Calculated properties

Calculations on cubic lead iron oxide PbFeO3 (Pm-3m) with MS-B86bl yield a net spin moment of 0.73 μB/atom. With DFT-HSE06, we obtain for LaIr2B2N (I4/mmm) (+1.6% uniaxial strain along [001]) a N(E) within ~0.2 eV of EF of 0.103 states/eV per atom, a strain-induced change in total energy of 2.400 meV per atom and a σ_uniaxial (tensile > 0) of 4.011 GPa. With DFT-PBEsol, we obtain for monoclinic Pb1 Se2 Te2 Zn3 (Cm) a ΔHf of -0.39 eV atom⁻¹. In the lab, unstrained GdTaO4 (C2/c) shows a saturation moment per atom of 1.147 μB (powder, saturating magnetisation at 2 K and 9 T). With PBEsol+SOC, we obtain for monoclinic gadolinium tantalum oxide GdTaO4 (P2/c) (-2% (001) biaxial strain) a net spin moment of 1.16 μB/atom.